{"formula": "Bi2Ge3Se6", "sg": "R-3m", "xc": "r²SCAN+D4", "computed min. direct gap [eV]": 0.59}
{"formula": "LiCuP2N4", "sg": "I-4, no. 82", "xc": "DFT-HSE06", "computed min. direct gap [eV]": 4.07}
{"formula": "K6Li4Ba5Mg5H30", "sg": "P1, no. 1", "xc": "DFT-r2SCAN", "computed min. direct gap [eV]": 3.22}
{"formula": "InTaN2", "sg": "P6_3/mmc, no. 194", "xc": "DFT-HSE06", "computed min. direct gap [eV]": 1.40, "computed band gap including spin-orbit coupling [eV]": 0.33}
{"formula": "GaAsO3", "sg": "P6_322, no. 182", "xc": "DFT-HSE06", "computed min. direct gap [eV]": 5.03}
{"formula": "GeB2O4", "sg": "R-3, no. 148", "xc": "DFT-HSE06", "computed min. direct gap [eV]": 5.09, "computed band gap including spin-orbit coupling [eV]": 4.40}
{"formula": "NiWO4", "sg": "P2/c", "xc": "DFT-HSE06", "computed min. direct gap [eV]": 4.20, "D_calc [g cm⁻³]": 7.94, "energy above the lowest-energy combination of other phases [meV/atom]": -46, "observed": "NiWO4 (P2/c): smallest direct gap = 3.0 eV (nanostructure, UV-Vis-NIR absorbance)"}
{"formula": "chalcopyrite ZnSiAs2", "xc": "DFT-HSE06", "computed min. direct gap [eV]": 1.77, "computed band gap including spin-orbit coupling [eV]": 1.70, "observed": "smallest direct gap = 2.12 eV (300 K, reflectance spectra), band gap = 1.7 eV (chalcopyrite, 298 K)"}
{"formula": "Y4HfNb2O12", "sg": "C2/m", "xc": "DFT-HSE06", "computed min. direct gap [eV]": 2.23, "computed band gap including spin-orbit coupling [eV]": 2.19}
{"formula": "BiSbO3", "sg": "Pna21", "xc": "DFT-HSE06", "computed min. direct gap [eV]": 3.42}
{"formula": "GeAs", "sg": "C2/c, no. 15", "xc": "DFT-HSE06", "computed min. direct gap [eV]": 1.85, "observed": "GeAs (monoclinic layered, C2/m): band gap = 0.8 eV (single crystal, 77 K, scanning tunnelling spectroscopy)"}
{"formula": "CuI", "sg": "Cmcm, no. 63", "xc": "DFT-HSE06", "computed min. direct gap [eV]": 2.94, "computed band gap including spin-orbit coupling [eV]": 2.75, "observed": "CuI (F-43m): band gap = 2.95 eV (298 K); CuI (sphalerite, F-43m): band gap = 2.95 eV (298 K, direct)"}